Computed values

Q: What does r2SCAN meta-GGA give for KPdF3 (Pm-3m, no. 221)?
A: The maximum local moment m_max is 1.21 μ_B, the magnetisation μ_0M is 0.00 T and the lowest energy among non-FM spin configurations, referenced to FM is -370 meV per magnetic atom.

Task: estimate the GW (G0W0 from r²SCAN) result for ordered In0.75Ga0.25P (I-42m, no. 121) (start: r²SCAN).
Answer: calculated electronic band gap 1.64 eV
As measured, In0.75Ga0.25P (P63mc) has a band gap of 1.6 eV (nanostructure, 10 K, photoluminescence assigned to band-to-band emission).

Q: What does PET-MAD corrected by r²SCAN, by classical dynamics at 300 K give for rhombohedral cesium germanium trichloride (R3m, no. 160) (temperature: 800)?
A: The linear thermal expansivity at 300 K by molecular dynamics using an interatomic potential corrected by density functional theory is 76.1 ppm/°C.

Task: estimate the r2SCAN meta-GGA result for aluminum nitride (AlN).
Answer: volumetric mass density 3.27 g/cc, E_hull (compound itself excluded from the hull) -1623 meV per atom and cohesive energy 5.82 eV/atom
When AlN (P63mc) is measured, the density is 3.3 g/cm³ (ceramic, 99% purity) and the cohesive energy is 1113 kJ/mol (heats of formation).

Task: estimate the linear response in LDA result for Pb (Fm-3m).
Answer: maximum Stoner factor 0.23

Q: What does DFT (PBEsol) give for europium(II) hydride (EuH2) (Pnma, no. 62) (valence: 2)?
A: The Hubbard U of the 4f shell from constrained-occupation DFT is 6.00 eV.

Task: estimate the r2SCAN meta-GGA result for rhombohedral double perovskite lanthanum nickel manganite.
Answer: maximum local moment m_max 2.63 μ_B, magnetisation μ_0M 0.50 T and lowest energy among non-FM spin configurations, referenced to FM 28 meV per magnetic atom
As measured, La2NiMnO6 (P21/c) has a saturation moment per atom of 0.42 μB (polycrystal, magnetization at 5 K). As measured, La2NiMnO6 (double perovskite) has an ordered moment of 3 μB (ceramic, for Mn, neutron diffraction).

Q: What does r²SCAN+rVV10 give for POCl2F (C2/m)?
A: The calculated electronic band gap is 5.07 eV.

Task: estimate the a device simulation on DFT inputs result for wurtzite ZnO (P63mc) (thickness: 300, lifetime: 1).
Answer: R_λ(222 nm) 157 mA/W, base-10 logarithm of the current density (nA/cm²) under solar irradiation 2.8, external QE for 222 nm light 88 % and 50% cut-off wavelength on the long-wavelength side of the response 304 nm

Task: estimate the r2SCAN meta-GGA result for Zn3BeTe4 (P-43m, no. 215).
Answer: atomic volume 27.0 Å^3/atom

Q: What does r²SCAN+rVV10 give for PSCl2F (Pnma, no. 62)?
A: The ΔH_f is -1.20 eV/atom.

Q: What does r2SCAN meta-GGA give for ordered Ga0.25Al0.75N (I-42m, no. 121)?
A: The atomic volume is 10.7 Å^3/atom.

Task: estimate the an optimally tuned hybrid with spin-orbit coupling result for MgZn2O3 (R3m, no. 160).
Answer: calculated electronic band gap 4.30 eV
As measured, MgZn2O3 (alloy, P63mc) has a band gap of 3.99 eV (film, optical transmission).

Task: estimate the AMSET in r²SCAN result for In2GaP3 (Imm2, no. 44).
Answer: carrier mobility μ for electrons at 300 K 2368 cm² V⁻¹ s⁻¹ and carrier mobility μ for holes at 300 K 249 cm² V⁻¹ s⁻¹

Q: What does Exact exchange alone, on PBE+U's orbitals give for cubic perovskite potassium nickel trifluoride?
A: The NN coupling constant J_NN from exact exchange alone (AFM > 0, FM < 0) is -8.1 meV.

Task: estimate the HSE06 with spin-orbit coupling result for RbNa2Bi (Fm-3m, no. 225).
Answer: E_inv (HSE06, negative for inverted bands) -0.10 eV, spin-orbit splitting of the valence top by HSE06 1.97 eV and height of the fourfold level over the branch point by HSE06 -0.25 eV

Q: What does r2SCAN meta-GGA give for perovskite strontium molybdate(IV) (Pm-3m, no. 221)?
A: The ΔH_f is -2.64 eV/atom.
In experiments on SrMoO3 (Pm-3m), the formation enthalpy is -1280 kJ/mol.

Q: What does the equilibrium of donors and electrons give for ordered Ga0.5Al0.5N (P3m1, no. 156) (density: 18, kelvin: 300, masses: electron 0.25 hole 2.75)?
A: The Fermi level position below the conduction band minimum at 300 K is 0.20 eV and the degree of dopant compensation by native defects is 0.0 %.

Task: estimate the r²SCAN+rVV10 result for RbK2Bi (Fm-3m, no. 225).
Answer: volumetric mass density 3.89 g/cc, E_hull (compound itself excluded from the hull) -19 meV per atom and cohesive energy 1.83 eV/atom

Q: What does r2SCAN meta-GGA give for Eu2MgH6 (P-3m1)?
A: The ΔH_f is -0.55 eV/atom.

Q: What does r2SCAN meta-GGA give for ordered Mg0.75Zn0.25O (I4/mmm, no. 139)?
A: The electron effective mass is 0.34 m_0.

Task: estimate the r2SCAN meta-GGA result for a N substitutional on Se in zinc selenide (ZnSe).
Answer: defect formation energy at mid-gap under the most favorable growth conditions 1.78 eV

Task: estimate the HSE06, on the structure from r²SCAN+rVV10, of the electrons alone result for KNa2Bi (Fm-3m, no. 225).
Answer: n_HSE06 3.050 and optical birefringence from the HSE06 hybrid functional 0.000

Q: What does r2SCAN meta-GGA give for LiEuH3 (Pm-3m, no. 221)?
A: The atomic volume is 10.3 Å^3/atom.
When it is measured, the volume is 10.87 Å³/atom (diffraction).